[r2SCAN meta-GGA] YRh₂Si (Fm3̄m, no. 225): density = 8.35 g/cm³, energy above competing phases = 364 meV/atom, cohesive energy = 5.65 eV/atom, states at Fermi level = 0.50 per eV per atom
[r2SCAN meta-GGA] KVO₂(SeO₄)·H₂O(100) (P2₁/c, no. 14): surface energy = 0.27 J/m2
[r²SCAN with independent particles and HSE06's gap, at 589 nm] RbPbIO6 (P6322), gap: HSE06, wavelength: 589, thickness: 500: refractive index at 589 nm, if that lies below the direct gap = 1.84, birefringence at 589 nm, if that lies below the direct gap = 0.117
[r2SCAN meta-GGA] Y₂Ni₂Se (R3̄m, no. 166) (remark: the magnetic order is undecided): largest atomic moment = 0.40 μB, magnetisation = 0.00 T, size of the spin polarisation at Fermi level = 0.00 %, lead of parallel spins over the best other order = -1 meV per magnetic atom
[r²SCAN+rVV10] CaCd₂S₃ (Imm2, no. 44): shear modulus = 10 GPa, Young's modulus = 28 GPa
[r²SCAN+DMFT at 600 K with a fixed double counting, paramagnetic, with an assumed rate for phonons] manganese nickel nitride antiperovskite: resistivity at 600 K by DMFT = 190 μΩ cm, Seebeck coefficient at 600 K by DMFT = 1.5 μV/K
[r²SCAN+rVV10] Ag₂HgSiS₄ (I4̄2m, no. 121): shear modulus = 15 GPa, Young's modulus = 42 GPa
[r2SCAN meta-GGA] HfZn2Ga (P4/mmm): density = 9.84 g/cm³, energy above competing phases = -25 meV/atom, cohesive energy = 3.42 eV/atom, states at Fermi level = 0.26 per eV per atom
[Meep, on r²SCAN+rVV10 with the gap of HSE06] LiIn₃Sb₂Te₂ (P4̄m2, no. 115): wire-grid extinction ratio at 193 nm = 16.0 dB, wire-grid transmittance at 193 nm = 29 %
[r²SCAN+rVV10] α-calcium nitride: shear modulus = 36 GPa, Young's modulus = 93 GPa
[r2SCAN meta-GGA] Ba₂(O₂)F₂ (C2/m, no. 12): net magnetic moment = 0.00 μB/atom
[HSE06 hybrid DFT] Li₂CdI₄ (I4̄2m, no. 121): computed least direct gap = 3.95 eV, computed band gap with spin-orbit coupling = 3.60 eV
[r²SCAN+U] ZnNi₉O₁₀(120) (P1̄, no. 2): surface energy = 1.10 J/m2
[Boltzmann equation in r²SCAN+rVV10] MgGaAlTe₄ (I4̄, no. 82): share of the lattice thermal conductivity that is tunnelling between modes at 300 K by the Boltzmann equation in r2SCAN = 1.00 %, ratio of the best direction's lattice thermal conductivity to the worst's at 300 K by the Boltzmann equation in r2SCAN = 1.34, lattice thermal conductivity in its worst direction at 300 K by the Boltzmann equation in r2SCAN = 4.25 W/(m K), mean width of the phonons, as a share of their frequency, at 300 K by the Boltzmann equation in r2SCAN = 0.90 %, mean lattice thermal conductivity in r2SCAN with dispersion forces at 300 K = 4.74 W/(m K)
[ensemble Monte Carlo (on r²SCAN's valleys corrected by HSE06)] InSiS₃ (R3̄, no. 148), bands: hse06, direction: fastest, kelvin: 300, field: 100, length: 50: maximum drift velocity of electrons = 1.22 10⁷ cm/s, field at which electrons reach 90% of their maximum velocity = 53 kV/cm, field at the electrons' peak velocity = 70 kV/cm, fall of the electrons' velocity between the field of its maximum and twice that field = 36 %, drift velocity of electrons at 100 kV/cm = 1.04 10⁷ cm/s, mean energy of electrons at 100 kV/cm = 0.284 eV
[r2SCAN meta-GGA] Ag₄Zn₃(107) (I4/mmm, no. 139): surface energy = 0.92 J/m2
[ensemble Monte Carlo (on r²SCAN's valleys corrected by HSE06, with an input set by hand)] MgZnSe₂ (Pmn2₁, no. 31), bands: hse06, direction: fastest, kelvin: 300, field: 100, length: 50, height: 0.17 (remark: with an input chosen by hand): electron mobility along the field by Monte Carlo = 530 cm²/(V s)
[Boltzmann equation in the hybrid HSE06, with Mg's mass set to 63.5] Cu₂Mg(PO₄)₂ (P1̄, no. 2), temperature: 300, mass of: Mg, mass: 63.5 (remark: without scattering by spins): mean lattice thermal conductivity at 300 K by the Boltzmann equation in HSE06, with one element's mass changed = 2.54 W/(m K), lattice thermal conductivity in its best direction at 300 K by the Boltzmann equation in HSE06, with one element's mass changed = 3.72 W/(m K), lattice thermal conductivity in its worst direction at 300 K by the Boltzmann equation in HSE06, with one element's mass changed = 1.55 W/(m K), ratio of the best direction's lattice thermal conductivity to the worst's at 300 K by the Boltzmann equation in HSE06, with one element's mass changed = 2.40, mean lattice thermal conductivity with one isotope of each element at 300 K by the Boltzmann equation in HSE06, with one element's mass changed = 2.55 W/(m K), lattice thermal conductivity along a at 300 K by the Boltzmann equation in HSE06, with one element's mass changed = 3.35 W/(m K)
[r²SCAN, at 300 K with vibrations] ScHf2N3 (Immm): volume at 300 K with vibrations by r2SCAN = 11.58 Å³ per atom
[r2SCAN meta-GGA] GdNiC₂ (Amm2, no. 38): density = 8.01 g/cm³, energy above competing phases = -65 meV/atom, cohesive energy = 6.36 eV/atom, states at Fermi level = 0.25 per eV per atom
[r2SCAN meta-GGA] OsPt₄ (R3̄m, no. 166): shear modulus = 90 GPa, Young's modulus = 246 GPa
[r2SCAN meta-GGA] Sc4MgIn3 (Pmma): shear modulus = 39 GPa, Young's modulus = 99 GPa
[r2SCAN meta-GGA] Ca₂BN₂F (Pnma, no. 62): density = 2.76 g/cm³, energy above competing phases = -20 meV/atom, cohesive energy = 5.57 eV/atom; vs measured: density 2.745 g/cm³ (orthorhombic, from X-ray cell)
[G0W0 with spin-orbit coupling] Bi₂OS₂ (P4/nmm, no. 129): computed band gap = 0.77 eV; vs measured: band gap 0.99 eV (tetragonal layered, CeOBiS2 type, powder, diffuse reflectance)
[r²SCAN+rVV10] potassium carbodiimide (C2/m, no. 12): bulk modulus = 37 GPa
[r²SCAN+D4] Ge₂SiAs₃ (C2/m, no. 12): density = 4.67 g/cm³, energy above competing phases = 3 meV/atom
[r²SCANh] monoclinic hafnium dioxide: static dielectric constant = 17.0; vs measured: static permittivity 17 (monoclinic)
[phonons alone in r²SCAN, at 300 K] ScTi2N2 (Immm): mean free path of electrons at 300 K in r2SCAN, with any correction for spin-orbit coupling = 5.6 nm, phonon-limited resistivity at 300 K = 26.48 μΩ cm
[r²SCAN+rVV10] In2AlAsSe3 (P1), temperature: 300: lattice thermal conductivity in its best direction at 300 K by the Boltzmann equation in r2SCAN = 5.76 W/(m K), mean lattice thermal conductivity with one isotope of each element at 300 K by the Boltzmann equation in r2SCAN = 5.44 W/(m K), share of the heat-carrying phonons' scattering that is by four-phonon collisions at 300 K by the Boltzmann equation in r2SCAN = 7.6 %, free path beyond which half of the heat is carried at 300 K by the Boltzmann equation in r2SCAN = 92.3 nm, lattice thermal conductivity along a at 300 K by the Boltzmann equation in r2SCAN = 5.52 W/(m K), lattice thermal conductivity along b at 300 K by the Boltzmann equation in r2SCAN = 5.65 W/(m K)
[Ziman's formula (on r²SCAN's electron-phonon coupling, with PBEsol's spin-orbit correction)] Os₂NbGa (Fm3̄m, no. 225): rise of the phonon-limited resistivity with temperature at 300 K in r2SCAN, with any correction for spin-orbit coupling = 0.367 % per K
[r2SCAN meta-GGA] Li₃PdH₂ (P4/mmm, no. 123) (remark: the magnetic order is undecided): largest atomic moment = 0.04 μB, magnetisation = 0.07 T, size of the spin polarisation at Fermi level = 15 %
[r²SCAN+U] In₃VO₆ (Ia3̄, no. 206), temperature: 300: share of the heat-carrying phonons' scattering that is by four-phonon collisions at 300 K by the Boltzmann equation in r2SCAN+U = 2.0 %, free path beyond which half of the heat is carried at 300 K by the Boltzmann equation in r2SCAN+U = 6.2 nm